Crystal	Symmetry	Functional	Volume [Å^3/atom]	observed
WZ gallium monoarsenide	-	PET-OMAD-S (machine-learned potential)	22.7	GaAs (F-43m): volume = 22.59 Å³/atom (diffraction)
Co1 Ni1 Si4	R-3m	PET-OMat-S (machine-learned potential)	13.0	-
La3 Si2	P4/mbm	MACE-MPA-0 (machine-learned potential)	27.7	-
Mo3 Re1 S4 Te4	Pm	PBE+D3(BJ)	20.4	-
Al2 Ga1 In1 O6	R3	PBE	10.0	-
MgO	Fm-3m	PBE	9.8	volume = 9.35 Å³/atom (300 K, diffraction)
P1 Te2 Ti2	R-3m	optB88-vdW	22.8	-
C1 Ge1 Si1 Sn1	R3m	PBEsol	18.4	-
CoNi2Al3	Cmmm	PBE	12.0	-
Al4PAs2Sb	Cmmm	PET-OMat-S (machine-learned potential)	19.3	-
In3GaAs3P	Amm2	PBE+D3(BJ)	26.4	-
F10 Mg1 V2 Zn1	C2	PBEsol	12.4	-
InAlSb2	C2	PBEsol	31.8	-
Cd1 Ir4	R-3m	PBEsol	14.8	-
Ag2AlInO4	P-31m	PBEsol	12.7	-
Si6 Ta2 Zr1	C222	r²SCAN	15.1	-